Computed values

* Ba2LuBiO6 (R-3): r2SCANh atomic volume 15.4 Å^3/atom
* KAgZrTe3 (P21/m): r2SCAN+rVV10 atomic volume 30.6 Å^3/atom
* TlPdF6 (P-1): r2SCAN+rVV10 atomic volume 13.6 Å^3/atom
* Mg2BiN (R-3m): HSE06 atomic volume 17.5 Å^3/atom
* LiSb3O8 (P21/c): r2SCAN atomic volume 11.1 Å^3/atom
* SrTe3O8 (C2/c): HSE06 atomic volume 14.7 Å^3/atom; vs measured: SrTe3O8 (P42/m): volume 13.15 Å³/atom (295 K, diffraction)
* Al5Te4Se4 (F-43m): r2SCAN atomic volume 26.5 Å^3/atom
* Sc5S7 (C2/m): PBEsol atomic volume 18.6 Å^3/atom
* Sr4Se3S (Pm-3m): r2SCAN+rVV10 atomic volume 29.6 Å^3/atom
* Ba3CaPd (Cm): r2SCAN atomic volume 46.7 Å^3/atom
* MnFeSi2 (P21): r2SCAN atomic volume 11.3 Å^3/atom
* GeSb4S4 (P-3m1): r2SCAN+rVV10 atomic volume 25.2 Å^3/atom
* Cd2Sn2AsP3 (C2): r2SCAN atomic volume 26.2 Å^3/atom
* Fe5Ni2 (I4/mmm): r2SCAN atomic volume 11.4 Å^3/atom
* HfAu2 (I4/mmm): r2SCAN atomic volume 18.4 Å^3/atom
* 6H-perovskite Ba3MgRu2O9: r2SCAN atomic volume 13.6 Å^3/atom